1. AgTi(SO4)2 [C2/m, #12]: r2SCAN+U largest spin moment within a sphere 0.73 μB
2. CrSnO(BO3) [Pnma, #62]: r2SCAN+U largest spin moment within a sphere 2.39 μB, mean spin splitting in the top 1 eV of filled states 0.054 eV, mean spin splitting in the bottom 1 eV of empty states 0.020 eV, best other order less best altermagnet 0.3 meV per magnetic atom
3. BaCeI4 [C2/c, #15]: r2SCAN+U largest spin moment within a sphere 1.40 μB
4. La6Co2Zn [Immm, #71]: r2SCAN largest spin moment within a sphere 0.33 μB
5. D022 VPt3 [I4/mmm, #139]: r2SCAN largest spin moment within a sphere 1.36 μB [experimental value: VPt3 (phase not stated): ordered moment 1 μB (for V, 1.7 K, atomically ordered)]
6. Y3Co7Si2 [R-3m, #166]: r2SCAN largest spin moment within a sphere 1.85 μB
7. CaSnIrO6 [P-31c, #163]: r2SCAN largest spin moment within a sphere 1.10 μB
8. CsRuCl6 [R-3m]: r2SCAN+rVV10 largest spin moment within a sphere 1.76 μB
9. Nb2Co2Al [P4/mbm, #127]: r2SCAN largest spin moment within a sphere 0.97 μB, mean spin splitting in the top 1 eV of filled states 0.065 eV, mean spin splitting in the bottom 1 eV of empty states 0.091 eV, largest spin polarisation of a current 6 %
10. Li3USn2S6 [C2/m, #12]: r2SCAN largest spin moment within a sphere 1.23 μB
11. Sc2FeZn6 [C2/m]: r2SCAN largest spin moment within a sphere 2.66 μB
12. V6AuAl5 [Immm, #71]: r2SCAN largest spin moment within a sphere 1.80 μB
13. GaCrRuO6 [P42nm, #102]: r2SCAN+U largest spin moment within a sphere 1.83 μB, best other order less best altermagnet -44 meV per magnetic atom
14. Na2AgPtO4 [P2/m, #10]: r2SCAN largest spin moment within a sphere 0.36 μB
15. Ti4V3 [P21/m, #11]: r2SCAN largest spin moment within a sphere 2.06 μB
16. BaFe4Sb2O12 [I4/m, #87]: r2SCAN+U largest spin moment within a sphere 3.95 μB, best other order less best altermagnet -3.4 meV per magnetic atom
17. V6FeGe [Pm-3]: r2SCAN largest spin moment within a sphere 1.79 μB
18. TlRuH2Cl8 [P-1, #2]: r2SCAN+rVV10 largest spin moment within a sphere 0.73 μB
19. FeGeOSe [Pca21]: r2SCAN largest spin moment within a sphere 3.08 μB, best other order less best altermagnet -34 meV per magnetic atom
20. BiNi2BP2O10 [P21/m, #11]: r2SCAN+U largest spin moment within a sphere 1.73 μB, best other order less best altermagnet -2.8 meV per magnetic atom
21. Y3CoAg2 [Cmmm]: r2SCAN largest spin moment within a sphere 1.61 μB
22. orthorhombic potassium manganese fluoride [Pnma, #62]: r2SCAN+U largest spin moment within a sphere 4.24 μB, mean spin splitting in the top 1 eV of filled states 0.001 eV, mean spin splitting in the bottom 1 eV of empty states 0.002 eV, best other order less best altermagnet 4.7 meV per magnetic atom [experimental value: ordered moment 4.8 μB (for Mn, give or take 0.2, at 10 K, by neutron diffraction, on a powder)]
23. V14WCr [Cmmm, #65]: r2SCAN largest spin moment within a sphere 1.03 μB
24. lithium manganese hydroxysulfate (LiMn(SO4)(OH)) [P21/c, #14]: r2SCAN+U largest spin moment within a sphere 4.23 μB, mean spin splitting in the top 1 eV of filled states 0.017 eV, mean spin splitting in the bottom 1 eV of empty states 0.008 eV, best other order less best altermagnet 0.0 meV per magnetic atom
25. Mn4Zn5Ga2 [P2/m]: r2SCAN largest spin moment within a sphere 3.71 μB
26. cobalt chromate (CoCrO4) [Pnma, #62]: r2SCAN+U largest spin moment within a sphere 2.54 μB, mean spin splitting in the top 1 eV of filled states 0.025 eV, mean spin splitting in the bottom 1 eV of empty states 0.009 eV, best other order less best altermagnet 1.0 meV per magnetic atom
27. CoPt5As [P4/mmm, #123]: r2SCAN largest spin moment within a sphere 2.43 μB
28. Cu2NiSbS4 [I-42m, #121]: r2SCAN largest spin moment within a sphere 0.87 μB
29. Sr2CoN [P4/mmm, #123]: r2SCAN+rVV10 largest spin moment within a sphere 1.20 μB
30. MnPt4Cu3 [I4/mmm, #139]: r2SCAN largest spin moment within a sphere 3.95 μB
31. CoPt2Zn8 [Immm, #71]: r2SCAN largest spin moment within a sphere 1.47 μB
32. Cs3NaAg2F9 [P-3m1, #164]: r2SCAN largest spin moment within a sphere 0.61 μB